1. HfRuSi4 (Amm2), under 4 GPa: DFT (PBE) volume 14.5 Å³/atom
2. chalcopyrite lithium indium telluride (I-42d), +4.5% biaxial strain parallel to (001), zero out-of-plane strain: DFT (PBE) lowest optical phonon at the zone centre (negative if imaginary) 48.31 cm⁻¹
3. cubic boron arsenide (F-43m): HSE06@PBE theoretical smallest direct gap 4.090 eV; vs lab value: smallest direct gap 4.12 eV (298 K, ellipsometry)
4. AlBN2 (P3m1), under 2 GPa: DFT (PBEsol) (remark: without LO-TO splitting) top optical phonon 1027 cm-1
5. ordered Si0.5Sn0.5 (Pmma): PET-MAD-S 1.6 (machine-learned potential) volume 27.0 Å³/atom
6. ordered ZnS0.5Te0.5 (P-4m2), under biaxial strain of -0.75% in the (110) plane: Stillinger-Weber (force field) energy relative to the unstrained cell 0.864 meV/atom, mean in-plane stress, positive in tension -0.781 GPa
7. YAl4BN6 (P3m1): DFT-LDA theoretical smallest direct gap 2.032 eV
8. Cu2ZnSnSe4 (CZTSe) (I-42m): r2SCAN meta-GGA (remark: without LO-TO splitting) top optical phonon 227 cm-1; vs lab value: Cu2ZnSnSe4 (I-4): highest zone-centre phonon 236 cm⁻¹ (powder, Raman)
9. Ba2LaTaO6 (R-3): DFT (PBEsol) density 7.175 g/cm³, mean distance to the nearest neighbour 2.179 Å, lattice constant a 6.137 Å, lattice constant c 14.70 Å, mean distance from the La site to its 6 nearest neighbours 2.373 Å
10. GaAlBAs3 (Cm): MACE-MPA-0 (machine-learned potential) (remark: doubtful: it includes the strain energy of another functional's geometry) energy of formation -0.02 eV/atom
11. YSc2N3 (I4/mmm), -2.25% biaxial strain in the (110) plane, other dimensions held: DFT (PBEsol) density of states within about 0.2 eV of the Fermi level 0.031 states/eV per atom, energy relative to the unstrained cell 20.99 meV/atom, mean in-plane stress, positive in tension -12.55 GPa
12. MgZn4O5 (R-3m): MACE-MPA-0 (machine-learned potential) volume 10.1 Å³/atom